Computed values

With r2SCAN+rVV10 shifted to the HSE06 gap, we obtain for monoclinic KLiPuBr5 in C2/c a n(589 nm) nearly ⊥ ab of 1.71, a refractive index n at 6° from [100] (λ = 589 nm) of 1.73 and a real part of the refractive index for E ∥ b at 589 nm of 1.73.
Calculations on rhombohedral Ba2Au3 in R-3m with DFT-r2SCAN yield a B_0 of 39 GPa.
With DFT-r2SCAN, we obtain for Sc4CoPt3 in I4/mmm a shortest Sc–Pt distance of 2.75 Å and a shortest Sc–Co distance of 2.81 Å.
Calculations on triclinic C10H7Br5O in P-1 with r2SCAN+rVV10 yield a V/N of 14.1 Å³/atom. Measurements on it find a volume of 14.61 Å³/atom (293 K, diffraction).
Calculations on monoclinic Cu2NiO4 in C2/m with r2SCAN+U yield an E(VB) − E(VB−1) in the spin channel of the valence-band maximum of 0.08 eV.
Calculations on trigonal Mg3Ni4Sn2 in P-3m1 with DFT-r2SCAN yield an enthalpy of formation of -0.19 eV/atom.
With DFT-r2SCAN, we obtain for tetragonal Hf4RuZn3 in P4/mmm a shortest Hf–Ru distance of 2.80 Å and a shortest Hf–Zn distance of 2.83 Å.
With r2SCAN+rVV10, we obtain for tetragonal Ba5Sb2OS in P4/mmm a shortest Ba–O distance of 2.57 Å, a shortest Ba–S distance of 3.02 Å and a shortest Ba–Sb distance of 3.57 Å.
With DFT-r2SCAN, we obtain for monoclinic K2Ru3O8 in C2/m a highest spin moment in any atom-centred sphere of 1.35 Bohr magnetons.
Calculations on HgGaAlTe2Se2 in C2 with r2SCAN+rVV10 yield a density of states effective mass for electrons of 0.19 m₀, a 300 K effective density of conduction-band states N_C of 2.1e+18 cm^-3, a ΔE to next CB of 1.77 eV, an effective mass (holes) of 0.42 m₀, a density of states effective mass of holes of 0.58 m₀ and a valence band effective density of states N_v at 300 K of 1.1e+19 cm^-3.
Calculations on monoclinic Mg3MnS4 in P2/c with DFT-r2SCAN yield a G of 54.3 GPa, a Young's modulus E of 133 GPa, a Poisson's ratio ν of 0.23, a calculated density of 3.02 g cm⁻³, a K of 80.8 GPa and a universal anisotropy index A^U of 0.01.
With DFT-r2SCAN, we obtain for tetragonal La2MgAu4Sn3 in P-4m2 a DOS(E_F) of 0.34 per eV per atom.
With r2SCAN+rVV10, we obtain for monoclinic Rb2Hg3Sn2S8 in P21/c an energy spacing of the two uppermost valence bands of 0.00 eV.
Calculations on rhombohedral Rb3VTeSe3 in R3m with DFT-HSE06 yield a computed minimum direct band gap of 2.06 eV, a computed band gap with SOC of 1.93 eV and a computed lowest direct energy gap with spin–orbit effects of 1.93 eV.
With DFT-r2SCAN, we obtain for triclinic Pd7Cu4In in P-1 a ⟨V_Bader⟩(Pd) of 15.8 Å^3, a ⟨V_Bader⟩(Cu) of 11.7 Å^3 and a ⟨V_Bader⟩(In) of 14.0 Å^3.
With r2SCAN+rVV10, we obtain for LuOBr in P4/nmm a hole effective mass in the ab plane of 2.4 m₀ and a hole effective mass along c of 1.1 m₀.